First-principles data

compound & space group & theory & atomic volume [Å3/atom] & expt. \\
\hline
Sc2CoSiGe & No. 12 & PET-OMat-S (machine-learned potential) & 16.6 & - \\
ZrTaW2C4 & P21/m & GGA-PBEsol & 11.0 & - \\
RbKMnF6 & No. 216 & GGA-PBEsol & 16.1 & - \\
TlNi3O6 & No. 12 & GGA-PBEsol & 13.0 & - \\
SrAgBi & F-43m & PET-MAD-S 1.6 (machine-learned potential) & 30.5 & SrAgBi (P63/mmc): volume = 29.10 Å³/atom (diffraction) \\
CrTiCN & P4mm & SevenNet-l3i5 (machine-learned potential) & 9.4 & - \\
Zn2SnGeP4 & I-4 & HSE12s & 21.4 & - \\
SrCuCo2F8 & No. 65 & PET-OMat-S (machine-learned potential) & 14.0 & - \\